How well do first-principles methods describe LiBiF6 (R-3)?

Lattice constant a. Calculations give 5.38 Å with PBE and 5.187 Å with PBEsol. In the lab it is 5.18 Å (powder) and 5.181 Å (powder XRD).

Volume. Calculations give 13.17 Å³/atom with PET-MAD-S 1.6 (machine-learned potential), 15.26 Å³/atom with PBE, 15.05 Å³/atom with PET-OMat-S (machine-learned potential), 12.57 Å³/atom with r2SCAN+rVV10, 12.57 Å³/atom with optB88-vdW, 14.51 Å³/atom with WC, 13.2 Å³/atom with HSE06+D3, 13.1 Å³/atom with AM05, 13.2 Å³/atom with r²SCAN, 12 Å³/atom with LDA, 15.4 Å³/atom with MACE-MPA-0 (machine-learned potential) and 13.64 Å³/atom with PBEsol. Experiment gives 13.55 Å³/atom (diffraction).

Lattice constant c. Calculations give 14.05 Å with PBEsol and 14.19 Å with PBE. Experiment gives 13.99 Å (diffraction).